orthorhombic TaCuRhCo (space group #47), at 7.5 GPa | DFT-PBE | lattice constant a 3.930 Å | lattice constant b 3.809 Å | lattice constant c 3.479 Å | density 12.96 g/cm³ | mean distance to the nearest neighbour 2.579 Å | mean distance from the Cu site to its 12 nearest neighbours 2.647 Å
ScN (space group P63/mmc) | WC (remark: doubtful) | shear modulus (Hill average) 130.9 GPa | Young's modulus (Hill average) 322.3 GPa | Poisson's ratio (Hill average) 0.231 | longitudinal speed of sound in a polycrystal 9.376 km/s | transverse speed of sound in a polycrystal 5.546 km/s | elastic Debye temperature 810.3 K [measured: ScN (Fm-3m): Debye temperature 721 K]
cubic Ac2ZnSn (space group #225), -0.5% biaxial strain in the (001) plane | DFT (LDA) | density of states within about 0.2 eV of the Fermi level 0.857 states/eV per atom | mean Fermi velocity 3.693 10⁵ m/s | energy relative to the unstrained cell 0.218 meV/atom | mean in-plane stress, positive in tension -0.215 GPa
tetragonal TiAu2 (space group #139) | DFT-PBEsol | net moment 0.10 μB per atom
tetragonal perovskite SrRuO3 (space group #140), +3.6% uniaxial strain along [100], other dimensions held | WC | density of states within about 0.2 eV of the Fermi level 0.559 states/eV per atom | spin polarisation near the Fermi level -21.46 % | largest spin moment on one atom 1.081 μB [measured: unstrained SrRuO3 (Pnma): ordered moment 1.4 μB (for Ru, neutron powder diffraction)]
Sr2ZrHfO6 (space group Fm-3m) | MACE-MPA-0 (machine-learned potential) | volume 14.5 Å³ per atom
GeSi2N4 (space group Cc), -3% biaxial strain in the (001) plane | GFN1-xTB (tight binding) | energy relative to the unstrained cell 22.22 meV/atom | mean in-plane stress, positive in tension -11.22 GPa
cubic Cs2PbF6 (space group #225) | PET-MAD-S 1.6 (machine-learned potential) | volume 22.3 Å³ per atom
tetragonal CuInO2 (space group #99) | PBE+D3(BJ) | density 7.202 g/cm³ | mean distance to the nearest neighbour 2.075 Å | lattice constant a 3.960 Å | lattice constant c 3.093 Å | mean distance from the In site to its 4 nearest neighbours 2.344 Å
tetragonal ScGaY2N4 (space group #111) | DFT-PBEsol | calculated band gap 0.51 eV
cubic K2CuBiBr6 (space group #225) | RPBE | hole mass (harmonic mean over directions) 0.450 m_e
tetragonal AlInGa2As4 (space group #115), -2.25% uniaxial strain along [110] | DFT-PBE | calculated band gap 0.47 eV